Calculated properties

| Crystal | Symmetry | Case | experiment | Method | Remark | Result |
|---|---|---|---|---|---|---|
| Ga₂LuAlO₆ | R3 | +1% uniaxial strain parallel to [0001] | - | GGA-PBE | - | a 5.176 Å; unit-cell parameter c 13.72 Å; density ρ 6.847 g/cm^3; mean NN distance 1.960 Å; d_min(Lu–first shell) 2.150 Å; d_max from Lu to its first coordination shell 2.344 Å |
| Ge2Sb2Se2Te3 | Cm | - | - | GGA-PBE | doubtful: the gap is so narrow that the bands may be inverted | conduction-band effective mass 0.19 m₀ |
| NbW₂C₂N | P3m1 | - | - | DFT-LDA | - | a 2.902 Å; unit-cell parameter c 8.499 Å; density ρ 13.35 g/cm^3; mean NN distance 2.173 Å; d_min(N–first shell) 2.162 Å; d_max from N to its first coordination shell 2.244 Å |
| HfGeO₄ (hafnium germanate) | Cmmm | in the unit cell of HfSiO₄ | - | HSE06@PBE | - | calculated lowest direct band-gap energy E_dir 3.774 eV |
| HfMo₃S₈ | P6̄m2 | - | - | GGA-PBE | doubtful: it includes the strain energy of another functional's geometry | E_f -0.93 eV per atom |
| orthorhombic zinc germanium nitride | - | (001) biaxial strain, ε = +1% | - | PBE+D3 | - | hole effective mass (harmonic mean over directions) 0.425 m₀; strain energy E_s 2.608 meV/atom; average in-plane stress (tensile positive) 3.535 GPa |
| Nb₂CN | Imm2 | - | - | PET-OMAD-S (machine-learned potential) | - | volume 10.8 A^3/atom |
| NbWSn₂S₈ | Cm | uniaxial strain ∥ [100]: +3%, transverse dimensions constant | - | PBE+D3(BJ) | - | average DOS within approximately ±0.4 eV of the Fermi level 0.364 states/eV per atom; strain energy E_s 1.442 meV/atom; uniaxial stress σ (positive in tension) 0.933 GPa |
| InGa2Al2Sb5 | Imm2 | -2% biaxial strain in the (100) plane | - | PBE+D3(BJ) | - | strain energy E_s 7.919 meV/atom; average in-plane stress (tensile positive) -2.142 GPa |
| Hf₂TiRuN₄ | Pmmm | - | - | DFT-LDA | - | volume 10.4 A^3/atom |
| Pt2Fe3 | I4/mmm | - | - | GGA-PBE | - | average DOS within approximately ±0.2 eV of the Fermi level 0.783 states/eV per atom; spin polarization P close to the Fermi level -48.48 %; largest atomic spin magnetic moment 2.886 μ_B |
| VSnS4 | Cmmm | - | - | MS2 | - | average DOS within approximately ±0.2 eV of the Fermi level 0.256 states/eV per atom; spin polarization P close to the Fermi level 66.10 %; largest atomic spin magnetic moment 1.303 μ_B |
| CoCuSn₂ | P3̄m1 | (112̄0) biaxial strain, ε = -1% | - | GGA-PBEsol | - | volume 17.1 A^3/atom |
| ZrMoSi | P-62m | - | - | GGA-PBEsol | - | E_f -0.70 eV per atom |
| Nb (niobium) | - | under an applied pressure of 15 GPa | Nb (Im-3m) at ambient pressure: volume = 17.98 Å³/atom (diffraction) | GGA-PBE | - | volume 16.7 A^3/atom |
| ordered PbS₀.₅Se₀.₅ | Imma | - | - | GGA-PBE | doubtful: it includes the strain energy of another functional's geometry | E_f -0.53 eV per atom |
| ordered Zr₀.₅Hf₀.₅O₂ | P2₁2₁2 | - | - | SevenNet-l3i5 (machine-learned potential) | - | volume 12.7 A^3/atom |
| Hf₂Mo₂CN₃ | P6̄m2 | - | - | GGA-PBEsol | - | volume 10.9 A^3/atom |
| Sc2GaAlO6 | P-6m2 | -2% biaxial strain in the (0001) plane | - | GGA-PBEsol | - | conduction-band effective mass 0.60 m₀ |
| chalcopyrite copper aluminum ditelluride | - | - | - | CHGNet 0.3.0 (machine-learned potential) | - | volume 28.0 A^3/atom |
| WTe₂ (tungsten ditelluride) | - | sheet | - | WC | - | conduction-band effective mass 0.32 m₀ |
| Ba₂ZnReO₆ | Fm3̄m | - | - | MS2 | - | largest atomic spin magnetic moment 0.753 μ_B |
| AlSb (aluminum antimonide) | - | in the unit cell of GaSb | unstrained AlSb (F-43m): Young's modulus = 83 GPa (polycrystal, 298 K), C12 = 44.3 GPa (300 K), C44 = 41.6 GPa (300 K); unstrained AlSb (cubic ZnS structure, F-43m): C11 = 89.4 GPa; unstrained AlSb (zincblende, F-43m): shear modulus = 31.1 GPa (isotropic polycrystal average) | optB86b-vdW | - | shear modulus (VRH average) 28.63 GPa; Young's modulus (Voigt–Reuss–Hill average) 73.43 GPa; elastic stiffness constant C11 82.26 GPa; elastic stiffness constant C12 43.27 GPa; elastic stiffness constant C44 37.04 GPa |
| Bi₂Sb | C2/m | - | - | MACE-MPA-0 (machine-learned potential) | without LO-TO splitting | maximum zone-center phonon frequency (no LO-TO splitting) 131 cm-1 |
| Ga2Al4As3Sb3 | Cm | +4.5% shear strain between [100] and [010] | - | PBE0@PBE | - | calculated electronic band gap 1.53 eV |
| Fe2Co | R32 | -2.25% biaxial strain in the (0001) plane | - | DFT-LDA | - | average DOS within approximately ±0.2 eV of the Fermi level 1.361 states/eV per atom |
| P₂Se₃ (diphosphorus triselenide) | P2₁/c | +1.2% uniaxial strain parallel to [100] | - | PBE+D3(BJ) | - | volume 24.7 A^3/atom |
| ordered In₀.₅Al₁.₅O₃ | C2/m | - | - | MACE-MPA-0 (machine-learned potential) | - | shear modulus (VRH average) 80.86 GPa; Young's modulus (Voigt–Reuss–Hill average) 204.4 GPa; ν_VRH 0.264; aggregate compressional wave velocity V_P 7.589 km s⁻¹; transverse acoustic velocity v_T in polycrystalline form 4.299 km s⁻¹; Debye temperature from elastic constants 638.5 K |
| HgSn₃ | P6₃/mmc | - | - | GGA-PBEsol | - | volume 25.5 A^3/atom |
| PbSnAs₂ | R3m | under an applied pressure of 2 GPa | - | PET-OMAD-S+D3(BJ) (machine-learned potential) | - | volume 29.3 A^3/atom |
| InBN₂ | R3m | - | - | PET-OMat-S (machine-learned potential) | without LO-TO splitting | maximum zone-center phonon frequency (no LO-TO splitting) 1141 cm-1 |
| In3Ga2AlP6 | Cm | +0.75% biaxial strain in the (001) plane | - | PET-OMAD-S (machine-learned potential) | - | strain energy E_s 0.793 meV/atom; average in-plane stress (tensile positive) 0.755 GPa |